r²SCAN+D3(BJ)-ATM predicts that In₆Hf in Fm3̄m, No. 225 has a theoretical bandgap energy of 0.00 eV.

DFT-PBEsol gives AlTlCu₂S₄ in I4̄2m, No. 121 an elastic tensor component C44 of 38.22 GPa, a polycrystalline Poisson's ratio ν (Hill average) of 0.338, a polycrystalline longitudinal sound velocity of 4.733 km s⁻¹, a v_t (polycrystal) of 2.340 km s⁻¹ and a Debye temperature from elastic constants of 289.2 K.

DFT-PBEsol predicts that RuSrO₃ in I4/mcm, No. 140 (-0.5% biaxial strain in the (110) plane) has a theoretical bandgap energy of 0.00 eV. Experiment gives unstrained RuSrO3 (Pnma) a band gap of 0 eV (a metal, no gap).

DFT (LDA) predicts that GaAlB3N5 in R3m (+1.5% biaxial strain in the (0001) plane) has a theoretical direct gap E_g,dir of 3.720 eV.

DFT-r2SCAN gives GaAlAg₂O₄ in P6̄m2, No. 187 (2 + 2 superlattice) an electron effective mass m* of 0.47 mₑ.

Stillinger-Weber (force field) gives Cd4SSe2Te in R3m (-2% biaxial strain in the (10-10) plane) an E_strain of 7.404 meV per atom and an average in-plane stress (σ_xx + σ_yy)/2 (tensile > 0) of -2.132 GPa.

DFT-PBEsol gives LiYPdPb in F-43m (remark: doubtful) an electron effective mass m* of 0.57 mₑ.

DFT-PBEsol gives LiCsSe in P6̄m2, No. 187 an arithmetic mean of the Voigt and Reuss shear moduli of 13.97 GPa, a Young's modulus E in the Hill approximation of 34.71 GPa, an elastic tensor component C11 of 44.31 GPa, an elastic tensor component C12 of 15.59 GPa and an elastic tensor component C13 of 9.96 GPa.

N12 gives Pd₂VHfSi₄ in P4/mmm, No. 123 an elastic tensor component C33 of 225.1 GPa, an elastic tensor component C44 of 19.03 GPa, a polycrystalline Poisson's ratio ν (Hill average) of 0.434, a polycrystalline longitudinal sound velocity of 5.251 km s⁻¹, a v_t (polycrystal) of 1.793 km s⁻¹ and a Debye temperature from elastic constants of 251.1 K.

HISS gives Mn₇Pd in Fm3̄m, No. 225 (remark: doubtful) a wavenumber of the lowest-lying optical phonon at the Brillouin zone centre (negative if imaginary) of 34.06 cm^-1.

r²SCAN+rVV10 predicts that PbGe3O8 in Cmmm has a hole effective mass (harmonic mean over directions) of 1.475 mₑ.

DFT-r2SCAN predicts that HgCd₂SeTe₂ in Imm2, No. 44 has an a-axis lattice constant of 4.568 Å, a cell length b of 4.568 Å, a cell parameter along the c axis of 19.12 Å, a ρ of 6.322 g/cm^3 and a mean NN distance of 2.762 Å.

WC predicts that WNbC2 in Pmm2 has a theoretical bandgap energy of 0.00 eV.

DFT-HSE06 predicts that MgGePAs in I2₁2₁2₁, No. 24 (on the lattice of MgSnPAs) has a theoretical bandgap energy of 1.31 eV.

r²SCAN+D3(BJ) predicts that BiYSr₂O₆ in C2/m, No. 12 has a theoretical direct gap E_g,dir of 2.721 eV.

HSE06+D3 predicts that As4Se3Te3 in Cm has a theoretical bandgap energy of 0.75 eV. When As2Se1.5Te1.5 (alloy, amorphous) is measured, the optical gap is 0.94 eV (optical absorption edge).

DFT-r2SCAN gives AlZn₃Ni₄ in I4/mmm, No. 139 (on the lattice of Pt4Zn3Al) (remark: without LO-TO splitting) a top zone-centre optical mode of 236 cm^-1.

DFT-r2SCAN predicts that Y₂LaCs₃S₆ in Cm, No. 8 (remark: doubtful) has a hole effective mass (harmonic mean over directions) of 0.841 mₑ.

DFT-r2SCAN gives TiSrF₆ in Fm3̄m, No. 225 (on the lattice of SrSnF6) a theoretical bandgap energy of 5.32 eV.

DFT-HSE06 predicts that B2 NiMn in Pm-3m has a near-Fermi-level density of states (DOS, window half-width ≈ 0.2 eV) of 0.134 states/eV per atom, a spin polarisation of the electronic states near the Fermi level of 100 % and a largest on-site spin moment of 4.072 Bohr magnetons.

DFT-HSE06 predicts that Al₄GaInN₃P₃ in Cm, No. 8 (-1.5% uniaxial strain along [100]) has a volume per atom of 15.6 Å3/atom.

DFT-r2SCAN predicts that Sn5Ge2Si3 in Imm2 has a first-shell Si bond distance (max.) of 2.607 Å.

DFT-HSE06 gives cristobalite-type PNO in I2₁2₁2₁, No. 24 (-3% biaxial strain in the (010) plane) a theoretical bandgap energy of 6.51 eV.

rSCAN gives Li2CdF6 in Fm-3m (remark: doubtful: a missing or small moment may come from starting with too little spin, or none) a near-Fermi-level density of states (DOS, window half-width ≈ 0.2 eV) of 0.713 states/eV per atom.